Crystal; Space group; System; Method; Remark; Result; observed
Cd6Te5Se; Cm; -; bond-order (force field); -; bulk modulus 39 GPa; -
β-molybdenum disilicide; P6_222; -; PET-OMAD-S (machine-learned potential); without LO-TO splitting; highest Γ-point phonon frequency 403 cm⁻¹; MoSi2 (I4/mmm): highest zone-centre phonon = 440 cm⁻¹ (Raman scattering)
SnCa4GeP4; Cm; -; PET-MAD-S 1.6 (machine-learned potential); -; volume 24 A^3/atom; -
TaTiGe; I4/mmm; -; r2SCAN meta-GGA; -; min. optical phonon freq. at Γ (imag. as negative) 81.91 cm⁻¹; -
RuPbTeO6; P312; biaxially strained by -1% in the (0001) plane; r2SCAN meta-GGA; without LO-TO splitting; highest Γ-point phonon frequency 658 cm⁻¹; -
Pd2NiTi3Ge3; Amm2; +4.5% [100] uniaxial strain, lateral dimensions fixed; HSE06 hybrid DFT; -; "density of states N(E) averaged over approximately EF ± 0.2 eV 0.314 states/eV per atom; strain energy 20.71 meV per atom; σ (uniaxial, tension positive) 9.687 GPa"; -
Cu2Al2SeTe3; C2; -; MS2; doubtful: it includes the strain energy of another functional's geometry; formation energy per atom -0.4 eV per atom; -
Ca2MgSnN; P4/mmm; -; r2SCAN meta-GGA; -; "direction-averaged Drude plasma frequency 3.389 eV; intraband plasma energy for polarisation parallel to the basal plane 2.178 eV; Drude plasma frequency for light polarized along c 4.997 eV; (ρλ)_avg over directions 26.06 10⁻¹⁶ Ω m²; ρλ figure of merit for basal-plane transport 47.34 10⁻¹⁶ Ω m²; c-axis resistivity–mean free path product 13.72 10⁻¹⁶ Ω m²"; -
Ni2Mo3; C2/m; -; PET-OMat-S (machine-learned potential); -; formation energy per atom 0.0 eV per atom; -
VAl3Fe6Si2; Cmmm; uniaxial strain ε = +0.8% along [001]; HISS; -; "density of states N(E) averaged over approximately EF ± 0.4 eV 0.270 states/eV per atom; strain energy 0.946 meV per atom; σ (uniaxial, tension positive) 3.431 GPa"; -
AuNCO; Cmcm; -; r2SCAN+D3(BJ); without LO-TO splitting; highest Γ-point phonon frequency 2197 cm⁻¹; -
PdSrCl4; I4/mcm; -; r2SCAN meta-GGA; -; "harmonic average of the effective mass of holes over crystal directions 2.248 m0; highest Γ-point phonon frequency of the simulation cell 312.2 cm⁻¹"; -
Pt5W; P-62m; 6 GPa; r2SCAN+SOC; -; theoretical energy band gap 0.0 eV; -
Co2TaTiGe2; P4mm; with the lattice vectors of TiTaV2Ge2; DFT-LDA; -; "density of states N(E) averaged over approximately EF ± 0.2 eV 0.815 states/eV per atom; max. atomic spin moment ms 0.002 μ_B"; -
HfPd3; Pm-3m; -; r2SCAN meta-GGA; without LO-TO splitting; highest Γ-point phonon frequency 201 cm⁻¹; -
Nb4C3N; Fmm2; -; r2SCAN meta-GGA; -; "density of states N(E) averaged over approximately EF ± 0.4 eV 0.632 states/eV per atom; highest Γ-point phonon frequency of the simulation cell 588.3 cm⁻¹; mixing energy relative to NbN and NbC in the P-6m2 structure -15.96 meV per atom"; -
ordered AlAs0.25Sb0.75; Pmm2; -; r2SCAN+D4; -; formation energy per atom -0.3 eV per atom; -
Ta2Mg3O8; R-3m; -; r2SCAN meta-GGA; -; formation energy per atom -3.0 eV per atom; -
ZrHfGeP; R3m; -; DFT (PBEsol); -; electron-phonon resistivity at 300 K 57 μΩ cm; -
RuPt5; Cmmm; on the lattice of RuIr5; DFT (PBEsol); without LO-TO splitting; highest Γ-point phonon frequency 234 cm⁻¹; -
ZnNi2Au; I-4m2; -; PET-OMat-S (machine-learned potential); -; "isotropic shear modulus μ (Hill approximation) 44.12 GPa; Young's modulus (Voigt–Reuss–Hill average) 120.9 GPa; elastic modulus C11 189.5 GPa; elastic modulus C12 140.1 GPa; elastic modulus C13 136.2 GPa; elastic modulus C33 187.3 GPa"; -
AgCsS; P-6m2; -; RPA@r2SCAN; -; formation energy per atom -0.8 eV per atom; -
CsNaCdO2; C2/m; -; CAM-B3LYP; -; volume 19 A^3/atom; -
NaAgPbSnCl6; R3; -; r2SCAN meta-GGA; -; volume 28 A^3/atom; -
AgNi4Sc; F-43m; -; HSE06 hybrid DFT; doubtful: it includes the strain energy of another functional's geometry; formation energy per atom -0.2 eV per atom; -
PNSe; P3_2; -; DFT-LDA; -; theoretical minimum vertical band gap 1.908 eV; -
L12 Pt3Ag; Pm-3m; -; LAK; -; volume 17 A^3/atom; volume = 14.83 Å³/atom (diffraction)
Ag2LiPd3Sc6; Immm; -; SevenNet-0 (machine-learned potential); -; volume 19 A^3/atom; -
HgYCsF6; P312; -; r2SCAN meta-GGA; -; theoretical energy band gap 4.1 eV; -
stannite SnHgCu2Se4; -; uniaxial strain ε = +1.5% along [110]; DFT (PBEsol); -; "strain energy 1.020 meV per atom; σ (uniaxial, tension positive) 0.888 GPa"; -
GaB3Sb2As2; Cm; +2% [010] uniaxial strain, lateral dimensions fixed; PET-OMAD-S (machine-learned potential); -; "strain energy 3.646 meV per atom; σ (uniaxial, tension positive) 3.175 GPa"; -
Ga4Re3MnSi4; I4mm; -; DFT (PBEsol); -; volume 13 A^3/atom; -